Computed values

lithium tantalate (R-3c) / GGA-PBE / cell volume per atom 11 A^3/atom [measured: LiTaO3 (R3c): volume = 10.56 Å³/atom (diffraction)]
Mg2SnGeO6 (R3) / DFT-LDA / cell volume per atom 10 A^3/atom
Hf3ZrSe8 (C2/m), +2% biaxial strain in the (100) plane / PBE+D3(BJ) / cell volume per atom 25 A^3/atom
spinel magnesium thioaluminate / r²SCAN / cell volume per atom 19 A^3/atom [measured: MgAl2S4 (Pnma): volume = 19.10 Å³/atom (diffraction)]
low quartz (silica), under biaxial strain of +0.75% in the (0001) plane / rigid-ion Morse (force field) / cell volume per atom 13 A^3/atom [measured: unstrained SiO2 (P3221): volume = 12.58 Å³/atom (298 K, diffraction)]
PbSiAs2 (R3m) / PBE+D3(BJ) / cell volume per atom 28 A^3/atom
strontium aluminum zirconium oxide (SrAl2ZrO6) (I-42m) / r²SCAN / cell volume per atom 10 A^3/atom
zinc platinum silicide (Zn3Pt3Si2) (Pmmm), under 8 GPa / SevenNet-0 (machine-learned potential) (remark: doubtful: it relaxed to a cell whose proportions differ from the given one's by over 8%) / cell volume per atom 14 A^3/atom
Ga4Se3S (P3m1), under biaxial strain of -1.5% in the (0001) plane / r²SCAN+D3(BJ) / cell volume per atom 23 A^3/atom
MgCdZn2S4 (Pm) / PET-MAD-S 1.6+D3(BJ) (machine-learned potential) / cell volume per atom 21 A^3/atom
wurtzite BP (P63mc) / GFN1-xTB (tight binding) / cell volume per atom 12 A^3/atom [measured: BP (F-43m): volume = 11.77 Å³/atom (diffraction)]
sodium magnesium fluoride (Pm-3m) / r²SCAN+rVV10 / cell volume per atom 12 A^3/atom [measured: NaMgF3 (Pnma): volume = 11.18 Å³/atom (293 K, diffraction)]